First-principles data

WP (tungsten phosphide) (P-6m2) / r²SCAN / cell volume per atom 14.5 Å^3/atom; vs experimental value: WP (Pnma): volume = 14.39 Å³/atom (diffraction)
SbGa2NAs2 (Imm2) / rMS-RPBEl / cell volume per atom 21.2 Å^3/atom